Formula, Space group, Case, Theory, Atomic volume [A^3/atom], experiment
Pb6S5Se, P-3m1, -, HSE06, 27.0, -
BaSr3Mg2Sb4, Cm, -, MS1, 36.0, -
ordered In0.25Ga0.75Te0.75S0.25, P3m1, at 1.5 GPa, MACE-MPA-0+D3(BJ) (machine-learned potential), 27.7, -
AuAg5, P-62m, -, EAM (force field), 17.0, -
TaRhCo4, F-43m, -, HSE06, 12.8, -
ordered Sc0.5In0.25Ga0.25N, Amm2, -2.4% uniaxial strain along [100], r2SCAN, 13.9, -
Y4AsTe3, Cmmm, -, BEEF-vdW, 28.6, -
TaAu, P4/mmm, -, r2SCAN, 17.3, -
Sc6WO12, R-3, -, HSE06, 11.3, volume = 11.66 Å³/atom (diffraction)
ordered In0.5Ga0.5S0.25Se0.75, Pm, -2% biaxial strain in the (001) plane, PET-OMat-S+D3(BJ) (machine-learned potential), 25.3, -
BaSrPdAl, R3m, -, r2SCAN, 36.9, -
Rh3P3I4Cl2, Cm, -, r²SCAN+D3(BJ), 24.1, -
ordered Sc2P0.5As0.5Bi, P2/m, at 0.5 GPa, r2SCAN, 22.9, -
Heusler ZrPd2Al, Fm-3m, +1% biaxial strain in the (001) plane, MACE-MPA-0 (machine-learned potential), 17.0, -
HfSnPt2Se8, P2/m, +2.4% uniaxial strain along [100], LDA, 22.1, -
SbNS2Cl6, Immm, at 0.5 GPa, PET-OMat-S+D3(BJ) (machine-learned potential), 24.6, SbNS2Cl6 (Immm) at ambient pressure: volume = 26.22 Å³/atom (diffraction)